Computed values

monoclinic Mg2Ta2O7 (space group C2/m)
functional: GGA-PBEsol
volume: 13.5 Å³/atom

Nb3Ni (space group Pm-3n)
functional: PET-OMat-S (machine-learned potential)
volume: 16.6 Å³/atom

orthorhombic CsAuCaTe2 (space group Cmme)
functional: HSE
volume: 41.4 Å³/atom

Pb2SeTe (space group P4/nmm)
functional: WC
volume: 30.9 Å³/atom

orthorhombic BaCaPbBi (space group Pmmm)
functional: r2SCAN+SOC
volume: 35.0 Å³/atom

Al4ZrTiO10 (space group Amm2)
functional: BEEF-vdW
volume: 11.0 Å³/atom

Li3SbSe2S2 (space group Fmm2)
functional: DFT-LDA
volume: 22.1 Å³/atom

tetragonal BaLa2Au (space group P4mm)
functional: optPBE-vdW
volume: 36.2 Å³/atom

cubic ordered Cd0.75Zn0.25S (space group P-43m)
functional: rev-vdW-DF2
volume: 24.2 Å³/atom

monoclinic ordered Ga0.5Al0.5P0.375As0.625 (space group Cm)
functional: r2SCAN+D3(BJ)-ATM
volume: 21.7 Å³/atom

tetragonal Zr3Sc3Ru2Au4 (space group I4/mmm)
functional: HISS
volume: 18.7 Å³/atom

tetragonal ordered Ga0.6In0.4Bi (space group I-4m2), +2.4% biaxial strain in the (100) plane
functional: GGA-PBEsol
volume: 35.1 Å³/atom

monoclinic ScSbV2O8 (space group P2)
functional: r²SCAN
volume: 19.2 Å³/atom

PbO2 (space group C2/m), +1% uniaxial strain along [010]
functional: HSE
volume: 14.7 Å³/atom
measured: unstrained PbO2 (P42/mnm): volume 13.88 Å³/atom (diffraction)

BaRhSi3 (space group Fmm2)
functional: HSE
volume: 19.1 Å³/atom

rhombohedral aluminum carbide, +1% uniaxial strain along [11-20]
functional: PET-MAD-S 1.6 (machine-learned potential)
volume: 11.6 Å³/atom
measured: unstrained Al4C3 (R-3m): volume 11.42 Å³/atom (diffraction)

cubic Cs2CuPbF6 (space group Fm-3m)
functional: TM
volume: 17.7 Å³/atom

MgTl2SiTe4 (space group I-42m), -1.5% uniaxial strain along [100]
functional: r²SCAN
volume: 32.2 Å³/atom

Os2B3 (space group P63/mmc)
functional: PET-OMAD-S (machine-learned potential)
volume: 9.5 Å³/atom

orthorhombic CoCuAg8 (space group Cmmm)
functional: EAM (force field)
remark: not the ground state
volume: 16.1 Å³/atom

tetragonal NbTi2Ru (space group P4/mmm)
functional: rev-vdW-DF2
volume: 15.8 Å³/atom

tetragonal Sr2MnO2Cl2 (space group I4/mmm)
functional: HSE
volume: 18.8 Å³/atom

ZrTiSb2 (space group R-3m)
functional: r2SCAN+SOC
volume: 23.3 Å³/atom

tetragonal ordered AlP0.25As0.5Sb0.25 (space group P-42m)
functional: GGA-PBEsol
volume: 23.7 Å³/atom